First-principles data

1. BaCu2Se2 (space group Pnma), +3% biaxial strain in the (001) plane, other dimensions held: r2SCAN meta-GGA mean NN distance 2.643 Å, shortest Ba–X distance (X in the first shell) 3.223 Å, longest Ba bond length in the first coordination shell 3.737 Å
2. WO3 (space group No. 113), (110) biaxial strain, ε = +1%: HSE06 hybrid DFT calculated VBM–CBM gap 2.4 eV [expt.: unstrained WO3 (P21/c): band gap = 2.7 eV]
3. TaMo15 (space group Pm-3m), +1.5% biaxial strain in the (001) plane, other dimensions held: DFT (PBEsol) (remark: doubtful) strain energy 13.68 meV atom⁻¹
4. CuZn2GaTe4 (space group No. 121): DFT (PBEsol) calculated lowest direct band-gap energy E_dir 0.701 eV
5. GeH3BCl5NSi (space group No. 11), under an applied pressure of 3 GPa: HSE06+D3 calculated VBM–CBM gap 6.0 eV
6. AlMoN2 (space group P-3m1): PET-OMat-S (machine-learned potential) elastic stiffness constant C44 199.5 GPa, Poisson's ratio (Voigt–Reuss–Hill average) 0.221, longitudinal wave velocity of the polycrystalline aggregate 9.075 km/s, transverse wave speed c_T in a polycrystalline solid 5.434 km/s, θ_D from the mean sound velocity 850.9 K
7. SrZnSi (space group P-6m2): r2SCAN meta-GGA ΔH_f -0.5 eV atom⁻¹
8. β-WB, uniaxially strained by -1.6% along [010]: r2SCAN meta-GGA atomic volume 10 Å³ per atom [expt.: unstrained WB (I41/amd): volume = 10.27 Å³/atom (diffraction)]